- Sn₄S₅ [I4/m, no. 87]: optB88-vdW near-Fermi-level density of states (DOS, window half-width ≈ 0.2 eV) 0.460 states/eV per atom
- costibite cobalt antimony sulfide: r2SCAN meta-GGA enthalpy of formation -0.4 eV atom⁻¹
- Cu₂GaAlS₃Se [P1, no. 1]: r2SCAN meta-GGA average volume per atom 19 Å^3/atom
- InWN3 [P21/m]: HSE06 hybrid DFT theoretical Eg (direct) 2.679 eV, hole effective mass (harmonic mean over directions) 1.382 m_0
- orthorhombic tungsten monoboride, +2.4% [010] uniaxial strain, lateral dimensions fixed: r2SCAN meta-GGA near-Fermi-level density of states (DOS, window half-width ≈ 0.2 eV) 0.397 states/eV per atom, ⟨vF⟩ 6.753 10⁵ m/s, energy relative to the unstrained structure 9.558 meV atom⁻¹, uniaxial stress σ (positive in tension) 11.79 GPa
- Ba₃As₂Sb [P6̄2m, no. 189]: r2SCAN+D3(BJ) theoretical Eg (direct) 0.633 eV
- CdZn₂Se₃ [P3m1, no. 156], P = 1.5 GPa: HSE06 hybrid DFT average volume per atom 24 Å^3/atom
- Ta₂NbVS₈ [Pmm2, no. 25]: rVV10 lowest zone-centre optic mode frequency (negative when imaginary) 21.61 cm⁻¹
- LuTaN₂O [Pmc2₁, no. 26]: MACE-MPA-0 (machine-learned potential) lowest zone-centre optic mode frequency (negative when imaginary) 84.57 cm⁻¹
- LiTiRhPb [F4̄3m, no. 216]: DD-RSH-CAM theoretical electronic band gap 1.2 eV
- GaPSe₄ [P4̄2c, no. 112]: HSE06+D3 theoretical Eg (direct) 2.827 eV
- BeHgS₂ [P4̄m2, no. 115], -2.25% [001] uniaxial strain, lateral dimensions fixed: vdW-DF3-opt2 energy relative to the unstrained structure 3.865 meV atom⁻¹, uniaxial stress σ (positive in tension) -2.709 GPa
- ZrMoN [P31m, no. 157]: DFT (PBEsol) near-Fermi-level density of states (DOS, window half-width ≈ 0.2 eV) 0.366 states/eV per atom, G_VRH 137.7 GPa, polycrystalline Young's modulus (Hill) 349.0 GPa, elastic modulus C11 435.1 GPa, elastic modulus C12 124.9 GPa, elastic modulus C13 178.7 GPa
- BiSeO [I4/mmm, no. 139], uniaxial strain ε = +2% along [001]: r2SCAN meta-GGA energy relative to the unstrained structure 2.457 meV atom⁻¹, uniaxial stress σ (positive in tension) 2.018 GPa
- Ti₂CoPb [F4̄3m, no. 216]: DFT-LDA (remark: without LO-TO splitting) ω_max(Γ) 249 cm⁻¹
- 2H-aluminum phosphide, +0.8% equibiaxial strain in (0001): HSE06 hybrid DFT theoretical electronic band gap 2.7 eV [experiment: unstrained AlP (F-43m): band gap = 2.52 eV (0 K, indirect)]
- K₃NaN₄Br₂ [Cm, no. 8]: HSEsol average volume per atom 23 Å^3/atom
- RaS2 [C2/c], -0.8% biaxial strain in the (001) plane: HISS theoretical Eg (direct) 3.393 eV, energy relative to the unstrained structure 0.677 meV atom⁻¹, ⟨σ∥⟩ (tension positive) -0.426 GPa
- Zr4NiCu [Cmmm]: MACE-MPA-0 (machine-learned potential) lowest zone-centre optic mode frequency (negative when imaginary) 20.35 cm⁻¹
- YNi3Au2 [P6/mmm]: SevenNet-l3i5 (machine-learned potential) lowest zone-centre optic mode frequency (negative when imaginary) -30.72 cm⁻¹
- ZrIr₂Zn [P4/mmm, no. 123], +0.75% equibiaxial strain in (110): DFT (PBEsol) average volume per atom 15 Å^3/atom
- ScGa₂AlN₄ [Pmm2, no. 25], uniaxial strain ε = +2% along [100]: PBEsol on HSE06 bands with spin–orbit coupling electron mobility averaged over all directions at 300 K 861.2 cm²/(V s), longitudinal electron mobility (parallel to stress, 300 K) 1004 cm²/(V s), average μe perpendicular to the stress direction at T = 300 K 789.9 cm²/(V s)
- Mg3HgTe4 [P-43m], +3% uniaxial strain along [001]: r2SCAN+D3(BJ) average volume per atom 34 Å^3/atom
- tantala (Ta₂O₅) [C2/m, no. 12], -2% equibiaxial strain in (100): HSE06 hybrid DFT theoretical Eg (direct) 4.388 eV [experiment: unstrained Ta2O5 (Amm2): band gap = 4.0 eV (powder, diffuse reflectance)]
- Fr₂Cs₆Te₃Se [Fmm2, no. 42]: HSE06 hybrid DFT theoretical Eg (direct) 2.436 eV
- cubic double perovskite Ba₂ScTaO₆: BEEF-vdW average volume per atom 14 Å^3/atom
- Ga₂AlP₂As [P3̄m1, no. 164], in the unit cell of In₂AlP₂As: HSE06 hybrid DFT (remark: without LO-TO splitting) ω_max(Γ) 242 cm⁻¹
- Mg₃ZnSe₄ [Amm2, no. 38]: r2SCAN meta-GGA average nearest-neighbor distance around Zn (CN = 4) 2.486 angstrom
- Ca₂AuCu [P4/mmm, no. 123]: rev-vdW-DF2 enthalpy of formation -0.5 eV atom⁻¹
- Pb₄SnSe₃Te₂ [R3m, no. 160]: GW (G0W0@r2SCAN) theoretical Eg (direct) 0.684 eV
- MnP-type platinum monogermanide [Pnma, no. 62]: r2SCAN meta-GGA first-shell Pt bond distance (max.) 3.006 angstrom
- InGaTe₂ [I4/mcm, no. 140], uniaxial strain ε = -0.5% along [100]: r2SCAN meta-GGA (remark: doubtful: differences from other cells or methods may come from unequal k-meshes, smearings or other settings) lowest zone-centre optic mode frequency (negative when imaginary) -36.41 cm⁻¹